| formula | symmetry | system | measured | functional | theoretical smallest direct gap [eV] |
|---|---|---|---|---|---|
| tetragonal sodium carbide | I41/acd | +1.5% (001) biaxial strain | - | HSE06@PBE | 4.785 |
| tetragonal lead titanate | P4mm | +0.8% (001) biaxial strain | - | HSE03 | 3.083 |
| tetragonal HfZrTi2O8 | I-4 | - | - | HSE | 4.951 |
| Zr3HfO8 | P-4m2 | - | - | GGA-PBE | 4.166 |
| altaite (lead telluride) | - | under 1.5 GPa pressure | PbTe (rocksalt, Fm-3m) at ambient pressure: smallest direct gap 0.32 eV (300 K) | GGA-PBE | 0.642 |
| rhombohedral Li2TaNbO6 | R-3 | -3% (0001) biaxial strain | - | optB88-vdW | 3.021 |
| monoclinic ordered Hf0.25Ti0.75O2 | C2/m | - | - | r²SCAN | 2.285 |
| hafnium oxide | - | sheet, +2.4% equibiaxial in-plane strain | - | HSEsol | 6.606 |
| CaCdCl4 | - | sheet, -3% in-plane uniaxial strain perpendicular to the shortest lattice vector | - | r²SCAN | 4.797 |
| tetragonal ordered GaP0.5Sb0.5 | P-4m2 | +1.5% (001) biaxial strain | - | PBE0 | 1.545 |
| rhombohedral GaInO3 | R3c | - | GaInO3 (β-Ga2O3 type, C2/m): band gap 3.3 eV (approximate) | GGA-PBEsol | 1.742 |
| monoclinic Pb8Cd2S5Te5 | Cm | +1% [100] uniaxial strain | - | HSE06@PBE | 1.363 |
| cubic Y3TlZnP4 | P-43m | +0.8% (001) biaxial strain | - | r²SCAN | 1.983 |
| trigonal Mg3PSb | P3m1 | under 6 GPa pressure | - | GLLB-SC | 2.002 |
| m-zirconia | - | +1.6% (010) biaxial strain | unstrained ZrO2 (monoclinic, P21/c): smallest direct gap 5.3 eV (electron energy loss spectroscopy) | PBE0@PBE | 6.465 |
| cadmium chloride | - | sheet | - | HSE | 5.525 |